Simulation summary

1. ordered Hf₀.₇₅Ti₀.₂₅N (space group Pm3̄m), +1.5% uniaxial strain along [111]: SevenNet-l3i5 (machine-learned potential) mean atomic volume 11.3 A^3/atom
2. ordered GaP₀.₅As₀.₂₅Sb₀.₂₅ (space group Pmm2), -2% biaxial strain in the (100) plane: PBE mean atomic volume 23.0 A^3/atom
3. AlN₂W (space group P3m1): PBE mean atomic volume 9.8 A^3/atom
4. MgO₆PtSr₃ (space group R3̄c), -1.6% uniaxial strain along [1-100]: LDA mean atomic volume 12.9 A^3/atom; vs measured: unstrained MgO6PtSr3 (R-3c): volume 13.56 Å³/atom (293 K, diffraction)
5. CuGaF4 (space group R-3m): PBEsol mean atomic volume 10.8 A^3/atom
6. AuBiPd₃Sn (space group P3m1): MACE-MPA-0 (machine-learned potential) mean atomic volume 18.9 A^3/atom
7. ordered K₀.₅Rb₀.₅Fe₂As₂ (space group Cmmm): PBE mean atomic volume 20.4 A^3/atom
8. CoAl3 (space group R-3m): PBE mean atomic volume 14.4 A^3/atom
9. Bi₂I₂MnP₂ (space group R3̄m), -0.5% biaxial strain in the (0001) plane: rev-vdW-DF2 mean atomic volume 27.5 A^3/atom
10. face-centered cubic copper: PBE mean atomic volume 12.0 A^3/atom; vs measured: volume 11.50 Å³/atom (diffraction)
11. OPTa (space group P2₁/c): AM05 mean atomic volume 13.9 A^3/atom
12. ordered Si₀.₅Ge₀.₁₂₅Sn₀.₃₇₅ (space group Cm), -1.5% biaxial strain in the (001) plane: PBEsol mean atomic volume 24.9 A^3/atom
13. ordered Sn₀.₅Ge₀.₅ (space group P6₃/mmc), at 4.5 GPa: PET-OMat-S (machine-learned potential) mean atomic volume 23.2 A^3/atom
14. Cl₉Rb₃Sb₂ (space group P321): LDA mean atomic volume 28.8 A^3/atom
15. AsB₂N (space group P3m1): LDA mean atomic volume 9.4 A^3/atom
16. AlP (space group P63/mmc): PBE mean atomic volume 19.9 A^3/atom
17. CoFeNiPt (space group Pmmm): EAM (force field) mean atomic volume 11.7 A^3/atom
18. ordered SnGe₁.₅Si₀.₅N₄ (space group Cm): PET-OMAD-S (machine-learned potential) mean atomic volume 10.7 A^3/atom
19. cuprite (cuprous oxide): PBE mean atomic volume 13.5 A^3/atom; vs measured: volume 12.96 Å³/atom (diffraction)
20. CHfNZr (space group Cm): PET-MAD-S 1.6 (machine-learned potential) mean atomic volume 12.3 A^3/atom
21. orthorhombic strontium stannate (space group Pnma), +2% uniaxial strain along [010]: PBE+D3 mean atomic volume 13.7 A^3/atom; vs measured: unstrained SrSnO3 (Pnma): volume 13.07 Å³/atom (diffraction)
22. Ga₃GdO₆ (space group Cm), +2.4% biaxial strain in the (001) plane: PBE mean atomic volume 13.1 A^3/atom
23. Al₂O₆SrZr (space group I4̄2m), at 5 GPa: rigid-ion Morse (force field) mean atomic volume 10.1 A^3/atom
24. rock-salt NaBr (space group Fm-3m): MACE-MPA-0 (machine-learned potential) mean atomic volume 27.6 A^3/atom; vs measured: volume 26.65 Å³/atom (305 K, diffraction)
25. AsGa₆P₅ (space group P3m1): PBE+D3 mean atomic volume 21.1 A^3/atom
26. Fe₂NiPt (space group P4mm), +3% uniaxial strain along [001]: MACE-MPA-0 (machine-learned potential) mean atomic volume 13.0 A^3/atom
27. cubic lead zirconate: PBE+U mean atomic volume 14.7 A^3/atom; vs measured: PbZrO3 (Pbam): volume 14.25 Å³/atom (300 K, diffraction)
28. KAs (space group P212121), at 3 GPa: PET-OMAD-S (machine-learned potential) mean atomic volume 27.0 A^3/atom; vs measured: KAs (P212121) at ambient pressure: volume 31.13 Å³/atom (293 K, diffraction)
29. C₂N₃Nb₅ (space group R3̄m): r2SCAN mean atomic volume 11.0 A^3/atom
30. O₄VW (space group Pnc2): RPBE (remark: doubtful) mean atomic volume 11.2 A^3/atom
31. O₅TaV (space group I4mm), at 4 GPa: PET-OMat-S+D3(BJ) (machine-learned potential) mean atomic volume 16.9 A^3/atom; vs measured: O5TaV (Pnma) at ambient pressure: volume 16.19 Å³/atom (diffraction)
32. F₂MnO₆V₃ (space group Amm2): PBE+U mean atomic volume 10.9 A^3/atom